According to PW91, ω-Ta in P6/mmm has a volume per atom of 18.5 Å³ per atom. As measured, Ta (P-421m) has a volume of 18.41 Å³/atom (diffraction).

At the DFT-PBEsol level, MoFeIr2B2 in Pmn2_1, No. 31 ((010) in-plane biaxial strain of -2%) shows a volume per atom of 11.1 Å³ per atom.

At the rev-vdW-DF2 level, PtWSe4 in P2/m, No. 10 shows a DOS within ~0.2 eV of E_F of 0.545 states/eV per atom.

At the GFN1-xTB (tight binding) level, PbSi3C4 in P3m1, No. 156 (remark: without LO-TO splitting) shows a highest phonon wavenumber at q = 0 (without LO–TO splitting) of 869 cm-1.